Calculated properties

According to HSE06, thallium calcium bromide [No. 63] has a calculated bandgap of 4.53 eV.
At the r2SCAN+rVV10 level, dithallium tritelluride [No. 15] shows a calculated bandgap of 0.70 eV. Experiment gives it a band gap of 0.68 eV.